tetragonal Zr₂MoAu (space group P4/mmm, No. 123) by r2SCAN meta-GGA (remark: without LO-TO splitting) => highest Γ-point phonon frequency 228 cm^-1
orthorhombic BaPb₂O₃ (space group Immm, No. 71) by r2SCAN meta-GGA => effective mass of electrons 0.30 m_0
hexagonal ZrTaSi (space group P6̄2m, No. 189) by HSE06 hybrid DFT (remark: doubtful: it includes the strain energy of another functional's geometry) => E_form -0.74 eV atom⁻¹
ZnHfO3 (space group R3c) by r2SCAN meta-GGA => mean atomic volume 11.5 Å³ per atom
tetragonal K₂CaCdBi₂ (space group P4̄m2, No. 115), in the unit cell of K₂CaCdSb₂ by HSEsol => calculated energy gap 0.70 eV
Sr2TiSnO6 (space group C2/m) by AM05 => calculated energy gap 3.04 eV
tetragonal RaAgSF (space group P4/nmm, No. 129) by PET-MAD-S 1.6 (machine-learned potential) => lowest optical phonon frequency at Γ (imaginary shown as negative) 39.97 cm^-1
hexagonal ZnMoN₂ (space group P6₃mc, No. 186), (101̄0) biaxial strain, ε = +3% by PET-MAD-S 1.6 (machine-learned potential) => ΔE vs. the undeformed cell 32.19 meV per atom, avg. in-plane stress (+ = tension) 15.79 GPa
hexagonal MoNiCu (space group P6̄m2, No. 187) by DFT (PBEsol) => mean atomic volume 12.2 Å³ per atom
trigonal HfTi₂SSe₅ (space group P3m1, No. 156), in the unit cell of HfSn₂SSe₅ by rVV10 (remark: doubtful: the gap is so narrow that the bands may be crossed or inverted) => calculated energy gap 0.04 eV
monoclinic AlGa₃TiO₈ (space group Cm, No. 8), at a pressure of 5 GPa by DFT (PBEsol) => ε(0) 29.4
tetragonal Mg₂PbGeAs₄ (space group I4̄, No. 82) by HSE06 hybrid DFT => calculated minimum direct band gap 0.939 eV
tetragonal PbZn₃O₄ (space group P4̄m2, No. 115) by MACE-MPA-0 (machine-learned potential) (remark: doubtful: the cell is unstable against strain in DFT) => elastic constant C11 156.5 GPa, elastic constant C12 51.20 GPa, elastic constant C13 89.42 GPa, elastic constant C33 125.5 GPa, elastic constant C44 -65.44 GPa
MnCoRhSn (space group Pmmm) by PBEsol+SOC => total magnetic moment per atom 1.20 μ_B/atom; vs expt.: MnCoRhSn (F-43m): saturation moment per atom 1.208 μB (5 K, SQUID magnetometry)
orthorhombic WTaAl₂ (space group Cmmm, No. 65) by DFT (PBEsol) => E_form -0.06 eV atom⁻¹
SrS3 (space group P-421m) by BEEF-vdW => Voigt–Reuss–Hill shear modulus 19.94 GPa, Young's modulus (Voigt–Reuss–Hill average) 50.26 GPa, elastic constant C11 63.95 GPa, elastic constant C12 39.64 GPa, elastic constant C13 13.60 GPa, elastic constant C33 59.03 GPa